MoSe2 (space group P21/m, No. 11) was studied in rev-vdW-DF2, where its mean interlayer d-spacing equals 6.429 Å. Nb substituting for Ta in TaSi2 (space group P3112) (1 in 9) was studied in PET-OMat-S (machine-learned potential), where its substitution energy E_sub equals -0.24 eV. A 2D sheet of BiSbSe2Te (space group C2/m, No. 12) (1-layer) was studied in PBE+D3(BJ), where its theoretical lowest direct bandgap equals 1.195 eV. In experiments on bulk BiSbSe2Te (alloy, R-3m), the band gap is 0.26 eV (5 K, onset of infrared transmittance). HfZrSn2S8 (space group Pm, No. 6) was studied in r²SCAN+D3(BJ), where its hole conductivity effective mass (directional harmonic mean) equals 0.794 m_0. PtPdSi2(100) surface (space group Pmn21, No. 31) (3.5 Å slab) was studied in PET-OMAD-S (machine-learned potential), where its E_surf equals 1.43 J/m². TmZn(110) surface (space group Pm-3m, No. 221) (4.9 Å slab) was studied in DFT (LDA), where its average nearest-neighbor distance equals 2.857 Å, its film thickness (nucleus to nucleus) equals 2.543 Å and its minimum nearest-neighbour distance equals 2.857 Å. CuSn4(110) surface (space group Ccce, No. 68) (5.7 Å slab) was studied in DFT-PBE, where its E_vac − EF equals 4.24 eV. Na4Mg4SbP3 (space group Cm, No. 8) was studied in AM05 (remark: doubtful: the gap is so narrow that the bands may be inverted), where its hole conductivity effective mass (directional harmonic mean) equals 0.245 m_0. Au(Mg) (site 1 of 2) in CaMg3H8 (space group Immm, No. 71) (on 1 of 6 sublattice sites) was studied in SevenNet-0 (machine-learned potential), where its substitution energy E_sub equals 1.57 eV. Within DFT-r2SCAN, the (010) surface of Mg2Bi (space group Amm2) (7.1 Å film) is found to have a mean density of states in a window of roughly ±0.2 eV centred on EF of 0.420 states/eV per atom. Within AM05, the (100) surface of Ni2InSb (space group Pmn21) (3.8 Å film) (remark: doubtful: it includes the strain energy of another functional's geometry) is found to have an E_surf of 1.21 J/m². AuInSn(0001) surface (space group R-3m, No. 166) (15.3 Å slab) was studied in DFT-PBEsol, where its average nearest-neighbor distance equals 2.839 Å, its film thickness (nucleus to nucleus) equals 13.22 Å and its minimum nearest-neighbour distance equals 2.809 Å. Ag substituting for Pt in NiAs-type PtSb (space group P63/mmc) (1 in 16) was studied in DFT-PBE, where its substitution energy E_sub equals 0.99 eV. InAlPSb(11-20) surface (space group R3m, No. 160) (6.5 Å slab) was studied in DFT-r2SCAN, where its CBM depth below vacuum equals 4.64 eV. Within DFT-PBEsol, YSc2AlN4(010) surface (space group C2/m, No. 12) (8.0 Å slab) is found to have an E_vac − E_VBM of 3.43 eV. Within DFT (LDA), CaMn2PAs (space group P3m1, No. 156) is found to have a mean density of states in a window of roughly ±0.2 eV centred on EF of 0.658 states/eV per atom, a near-EF spin polarization of 15.88 % and a largest single-site spin moment (m_max) of 1.646 μ_B. MnSnGe(100) surface (space group P4/nmm, No. 129) (8.6 Å slab) was studied in DFT-PBE (remark: not the ground state), where its average nearest-neighbor distance equals 2.537 Å, its film thickness (nucleus to nucleus) equals 6.895 Å and its minimum nearest-neighbour distance equals 2.405 Å. Within DFT-r2SCAN, a neutral Ge vacancy (site 6 of 8) in SiGe2 (space group P3m1) (36-atom cell, Ge-rich) (remark: doubtful) is found to have a formation enthalpy of 2.73 eV. Within LDA (VWN), rock-salt AlAs(001) surface (15.8 Å slab) is found to have a mean density of states in a window of roughly ±0.2 eV centred on EF of 0.452 states/eV per atom. The (110) surface of zinc-blende AlP (space group F-43m) (7.7 Å film) was studied in DFT-PBE, where its E_surf equals 0.89 J/m². CdMg3Te4 (space group Pm, No. 6) was studied in PET-OMAD-S (machine-learned potential), where its θD from the mean sound velocity equals 171.3 K. ScAlO3 (space group R32) was studied in DFT-PBEsol, where its unit-cell parameter a equals 5.069 Å, its c-axis length equals 13.59 Å, its density equals 3.953 g/cc, its average nearest-neighbor distance equals 1.959 Å and its average distance from Sc to its 6 nearest neighbors equals 2.102 Å. In experiments on ScAlO3 (perovskite, Pnma), the density is 4.28 g/cm³. TaGeSi (space group P3212, No. 153) was studied in optB88-vdW, where its mean density of states in a window of roughly ±0.2 eV centred on EF equals 0.382 states/eV per atom. Within MACE-MPA-0 (machine-learned potential), W2Ag (space group Fmmm, No. 69) is found to have a mean atomic volume of 16.4 Å^3/atom.